Calculated properties

InSnSr [P6_3/mmc] / r2SCAN / mean atomic volume: 31.6 Å3/atom
Hf3N6Ta2W [P-6] / optB88-vdW / D(E) averaged from about 0.4 eV below to about 0.4 eV above E_F: 0.225 states/eV per atom
B2 NiAl [Pm-3m] / SevenNet-l3i5 (machine-learned potential) / G_Hill: 45.23 GPa / VRH Young's modulus: 124.2 GPa / stiffness matrix element C11: 190.8 GPa / stiffness matrix element C12: 148.7 GPa / stiffness matrix element C44: 75.08 GPa / ν_H: 0.373; vs measured: shear modulus = 71.5 GPa (B2, 298 K), Young's modulus = 188 GPa (polycrystal, 298 K), C11 = 211.5 GPa (B2), C12 = 137 GPa, C44 = 112 GPa (B2, single crystal, 298 K), Poisson's ratio = 0.313 (polycrystal, 295 K)
AuBr6GaRb2 [Fm-3m] / PBE (remark: doubtful: it includes the strain energy of another functional's geometry) / enthalpy of formation: -1.10 eV per atom
Cu2LiNaO4 [P-1] / MACE-MPA-0 (machine-learned potential) / G_Hill: 36.05 GPa / VRH Young's modulus: 92.06 GPa / ν_H: 0.277 / isotropic aggregate V_P: 5.311 km s⁻¹ / transverse sound velocity v_t of the polycrystalline aggregate: 2.951 km s⁻¹ / θ_D^el: 438.9 K
stannite-type copper cadmium tin selenide, at p = 2 GPa / mBJ / theoretical direct band gap: 0.351 eV; vs measured: Cu2CdSnSe4 (I-42m) at ambient pressure: band gap = 0.96 eV
B4CoMn [Pmm2], (001) biaxial strain, ε = +2.4% / PBEsol / maximum first-shell bond length around manganese: 2.116 Å / ε_⊥ (normal to the (001) plane): -0.708 %
MgAlCH [P4/mmm] / r2SCAN / mean atomic volume: 9.8 Å3/atom
CoAgCu2 [C2/m], +3% biaxial strain in the (001) plane, other dimensions held / LDA / magnetic moment per atom: 0.40 μ_B/atom
Si [Ia-3], +2% biaxial strain in the (001) plane / PBE / softest optical mode frequency at q = 0 (negative if unstable): 155.1 cm-1
wurtzite indium monoantimonide / PBE+D3(BJ) (remark: doubtful) / stiffness matrix element C44: 15.14 GPa / ν_H: 0.316 / calculated Vickers hardness (empirical relation): 2.635 GPa / isotropic aggregate V_P: 3.401 km s⁻¹ / transverse sound velocity v_t of the polycrystalline aggregate: 1.765 km s⁻¹ / θ_D^el: 179.7 K; vs measured: InSb (F-43m): Poisson's ratio = 0.298 (isotropic average of measured elastic constants), microindentation hardness = 225 kgf/mm², longitudinal speed of sound = 3.66 km/s (298 K), transverse speed of sound = 1.91 km/s (293 K); InSb (zincblende, F-43m): Debye temperature = 200 K (from elastic constants)
Au2CuSn3 [C2/m], (100) biaxial strain, ε = -1.2% / PET-MAD-S 1.6 (machine-learned potential) / ΔE vs. the undeformed cell: 2.311 meV per atom / mean in-plane normal stress in the tension-positive convention: -1.436 GPa
As4Cu3Mg3 [P-43m], (001) biaxial strain, ε = +2% / revPBE+D3(BJ) / D(E) averaged from about 0.2 eV below to about 0.2 eV above E_F: 0.513 states/eV per atom
zinc blende Si0.5Ge0.5 [F-43m], ε = +2% along [111], all other strain components zero / Tersoff (force field) (remark: without LO-TO splitting) / top zone-centre optical mode: 438 cm-1; vs measured: Si0.5Ge0.5 (diamond-type random alloy, Fd-3m): highest zone-centre phonon = 490 cm⁻¹ (film, 300 K, Raman scattering)
CoNiPd2 [P4/mmm] / LDA (VWN) / magnetic moment per atom: 0.83 μ_B/atom
CaO2Zn [P-4m2] / HSE03 / theoretical energy gap: 2.58 eV
3C-carborundum / HSE06@PBE / theoretical direct band gap: 5.747 eV; vs measured: smallest direct gap = 6.0 eV (3C, 298 K)
Co2Ir [P-3m1], at p = 10 GPa / MACE-MPA-0 (machine-learned potential) (remark: not the ground state) / mean atomic volume: 12.0 Å3/atom
ordered Sc0.6In0.4N [C2/m] / PBE / enthalpy of formation: -1.19 eV per atom
BiCs2F6Tl [Fm-3m] / LDA / a-axis lattice constant: 9.521 Å / D_calc: 6.104 g/cm³ / ⟨d_NN⟩: 2.483 Å; vs measured: a = 9.727 Å (diffraction)
Ru3RhAl4 [Im-3m] / PBE / theoretical energy gap: 0.00 eV
F6FeNiRb [C2/c] / PBE+U / magnetic moment per atom: 0.00 μ_B/atom
β-lithium orthophosphate / HSE06 / theoretical energy gap: 7.94 eV; vs measured: Li3PO4 (Pnma): optical gap = 8.16 eV (single crystal, 293 K, optical absorption edge at K = 100 cm-1)
Ag3CrFe3O8 [C2/m] / PBE+U / a-axis lattice constant: 10.60 Å / b-axis lattice constant: 6.072 Å / lattice parameter c: 7.211 Å / β (conventional cell): 120.3 deg